Calculated properties

crystal	symmetry	case	method	result	experiment
VMoTe4	P-6m2	on the lattice of TaMoTe4	r²SCAN+rVV10	theoretical energy band gap 0.00 eV	-
Sc₂CaZrO₆	#146	-	hybrid DFT (HSE06)	theoretical energy band gap 6.08 eV	-
GaSBr	#59	uniaxially strained by -1.2% along [010]	DFT (LDA)	V/N 21.9 A^3/atom	-
Mn₂TeSe	#166	-	DFT (PBEsol)	maximum site-projected spin moment 3.880 μ_B	-
NbP	#109	-	PET-OMat-S (machine-learned potential)	modulus of rigidity (Hill average) 107.1 GPa; polycrystalline Young's modulus (Hill) 268.1 GPa; stiffness matrix element C11 312.4 GPa; stiffness matrix element C12 150.9 GPa; stiffness matrix element C13 116.3 GPa; stiffness matrix element C33 249.5 GPa	C11 350 GPa (tetragonal non-centrosymmetric, single crystal, 77 K, ultrasound pulse-echo), C33 270 GPa (tetragonal non-centrosymmetric, single crystal, 77 K, ultrasound pulse-echo)
Pb2MnSn2O8	P21/m	-	PBE+U	magnetization M 0.00 μB per atom	-
Ge₃Si₃N₈	#44	-	DFT (PBE)	theoretical minimum vertical band gap 2.338 eV	-
RuOS	#65	-	DFT (PBE)	V/N 13.8 A^3/atom	-
ZrTe₅	-	two-dimensional crystal	DFT (r2SCAN)	a 4.050 Å; b-axis lattice constant 13.83 Å; ⟨dNN⟩ 2.889 Å; geometric thickness (center to center of the outermost atoms) 5.427 Å; minimum first-shell distance around Zr 2.975 Å; first-shell Zr bond distance (max.) 3.002 Å	-
Sc₂GeSiO₇	#8	-	DFT (PBE)	density ρ 3.718 g/cm3; ⟨dNN⟩ 1.764 Å; a 6.559 Å; b-axis lattice constant 8.691 Å; unit-cell parameter c 4.863 Å; β (conventional cell) 102.8 degrees	-
InGaS3	C2/m	-	PBE0@PBE	theoretical minimum vertical band gap 2.315 eV	InGaS3 (P61): band gap 2.73 eV (imaging spectroscopic ellipsometry)
SrIn₂Ag	#123	-	DFT (PBEsol)	a 3.530 Å; unit-cell parameter c 7.916 Å; density ρ 7.157 g/cm3; ⟨dNN⟩ 3.081 Å	-
Ti₂HfMoC₄	#10	-	optB86b-vdW	formation energy from the elements -0.75 eV atom⁻¹	-
SrH₂	#62	keeping the BaH₂ lattice	DFT (PBEsol)	total (electronic + ionic) dielectric constant 17.7	-
LaYGa₂O₆	#123	-	DFT (PBE)	a 3.877 Å; unit-cell parameter c 7.750 Å; density ρ 6.602 g/cm3; ⟨dNN⟩ 2.089 Å	-
NaNO₃	#155	+4.5% shear deformation between [11̄00] and [0001]	GW (G₀W₀@PBE)	theoretical minimum vertical band gap 7.829 eV	-